Simulation summary

* CdSnP2 chalcopyrite, -3% biaxial strain parallel to (001): DFT (PBEsol) volume 24.3 Å³ per atom
* C10H10Cl4N2Zn (P2_1/c): HSE06+D3(BJ) (remark: doubtful: the cell isn't fully relaxed) volume 12.3 Å³ per atom; vs experiment: volume 12.59 Å³/atom (173 K, diffraction)
* U2Nb (P6/mmm): rMS-RPBEl volume 18.5 Å³ per atom
* LiAg2PCl6 (R3): WC volume 29.6 Å³ per atom
* PbIn2SnO6 (R-3), at 1.5 GPa: PET-MAD-S 1.6 (machine-learned potential) volume 15.6 Å³ per atom
* SrRh2S6 (P-31m): HISS volume 19.7 Å³ per atom
* Ti2NbMn3 (P4/mmm), -2.25% uniaxial strain along [001]: PET-OMat-S (machine-learned potential) volume 13.5 Å³ per atom
* chalcopyrite CuBSe2 (I-42d): HSE06 hybrid DFT volume 17.0 Å³ per atom
* Pt5Cu7 (Cm): EAM (force field) volume 12.6 Å³ per atom
* Cs4Au2AsP (Amm2): r2SCAN meta-GGA volume 36.2 Å³ per atom
* NiAs-type PtSn (P63/mmc): DFT (PBEsol) volume 20.0 Å³ per atom; vs experiment: volume 19.78 Å³/atom (diffraction)
* ScAl3B2N6 (P3m1), at a pressure of 10 GPa: PET-MAD-S 1.6 (machine-learned potential) volume 9.2 Å³ per atom
* CdCrRh4Ga2 (P4/mmm): HISS volume 14.1 Å³ per atom
* RbYbSe2 (R-3m), -0.5% biaxial strain parallel to (0001): OFR2 volume 28.5 Å³ per atom
* Pu2Pt2Ge (P4/mbm): PET-OMat-S (machine-learned potential) (remark: not the ground state) volume 21.4 Å³ per atom
* TiW (Cmmm): EAM (force field) volume 16.8 Å³ per atom
* FeBi2F8 (C2/m), +0.5% biaxial strain parallel to (001): r2SCAN meta-GGA volume 14.6 Å³ per atom
* TaPd7 (I4/mmm): r2SCAN meta-GGA volume 15.2 Å³ per atom
* Ni3In2Sn3 (R-3m): r2SCAN meta-GGA volume 19.0 Å³ per atom
* Ag2AuCu5 (Amm2), at a pressure of 10 GPa: EAM (force field) volume 13.1 Å³ per atom
* Cd2SbCl (R3m): DFT (PBEsol) volume 32.3 Å³ per atom
* C18Br6 (Fdd2), at 1.5 GPa: r2SCAN+D3(BJ) volume 17.5 Å³ per atom; vs experiment: C18Br6 (Fdd2) at ambient pressure: volume 19.28 Å³/atom (150 K, diffraction)
* MnGeF4 (C2/c): DFT (PBEsol) volume 13.3 Å³ per atom
* alpha-Ga4GeO8, [010] axis strained uniaxially by -3%: GFN1-xTB (tight binding) volume 11.6 Å³ per atom; vs experiment: unstrained Ga4GeO8 (C2/m): volume 10.84 Å³/atom (diffraction)
* UCuP2 (P4/nmm): SevenNet-0 (machine-learned potential) volume 16.5 Å³ per atom
* In4TeSeS2 (P1): MACE-MPA-0+D3(BJ) (machine-learned potential) volume 29.9 Å³ per atom
* RuCuAl (Imma), [001] axis strained uniaxially by +1%: DFT (PBEsol) volume 12.9 Å³ per atom
* Mg2GdLi (I4/mmm): PBEsol+U volume 24.0 Å³ per atom
* KInSe2 (I-42d): HSE06 hybrid DFT volume 33.5 Å³ per atom; vs experiment: KInSe2 (C2/c): volume 31.17 Å³/atom (diffraction)
* Ga2AlB2As5 (R3m), R3m order with 10% unlike pairs: r2SCAN meta-GGA volume 19.1 Å³ per atom
* MgMnRu4Ga2 (P4/mmm), at a pressure of 2.5 GPa: DFT (PBEsol) volume 13.3 Å³ per atom
* Pb3Ge2Sn (I-4m2): DFT (PBEsol) volume 33.6 Å³ per atom